Calculated properties

## Co2TeO6 in P4_2/mnm
r2SCAN+rVV10 results
spin polarisation of a current along its best direction: 0.0 %
largest altermagnetic splitting: 0.00 eV
mean altermagnetic splitting: 0.000 eV

## LuPS in P4/nmm
HSE06 with spin-orbit coupling results
band gap by HSE06 with spin-orbit coupling: 0.00 eV

## CuCoF6 in C2/m
r2SCAN+U results
largest atomic moment: 3.08 μB
magnetisation: 0.00 T
lead of parallel spins over the best other order: -211 meV per magnetic atom

## LaY4N5 in C2/m
DFT-r2SCAN results
volume: 15.4 Å³/atom

## Al2CrO4 in Imma
r2SCAN+U+rVV10 results
calculated least direct gap: 1.22 eV

## Li4Ni5O10 in C2/m
DFT-r2SCAN results
density: 4.81 g/cm³
energy above competing phases: 23 meV/atom
cohesive energy: 4.51 eV/atom
states at Fermi level: 0.33 per eV per atom

## Mg2SnS4 in I-4
DFT-r2SCAN results
density: 2.82 g/cm³
energy above competing phases: 70 meV/atom
expt.: Mg2SnS4 (orthorhombic, Pnma): density 3.237 g/cm³ (single crystal, calculated from X-ray cell)

## MnTeO3 in Pnma
r2SCAN+U results
density: 5.83 g/cm³

## LiSr2AlSi2 in Pnma
DFT-r2SCAN results
formation energy: -0.43 eV/atom

## K3VO4 in Pmn2_1
DFT-r2SCAN results
volume: 18.1 Å³/atom
expt.: K3VO4 (I-42m): volume 17.82 Å³/atom (diffraction)

## NaLi3Cl4 in Pm-3m
DD-r2SCANH results
calculated band gap: 9.35 eV

## K2Mn3S4 in Ibam
r2SCAN+rVV10 results
volume: 22.8 Å³/atom

## Cr2MoAsO8 in Immm
DFT-r2SCAN results
density: 5.58 g/cm³
cohesive energy: 5.20 eV/atom

## TlMnFeS3 in Pmm2
DFT-r2SCAN results
net magnetic moment: 0.00 μB/atom

## BaAg2SnS4 in I222
HSEsol results
calculated least direct gap: 1.84 eV
calculated band gap with spin-orbit coupling: 1.25 eV
density: 5.10 g/cm³
energy above competing phases: -52 meV/atom
expt.: band gap 1.77 eV (powder, UV-Vis-NIR diffuse reflectance), density 5.003 g/cm³ (orthorhombic, single crystal, X-ray density)

## Ba2SbCl in R-3m
HSEsol results
formation energy: -1.81 eV/atom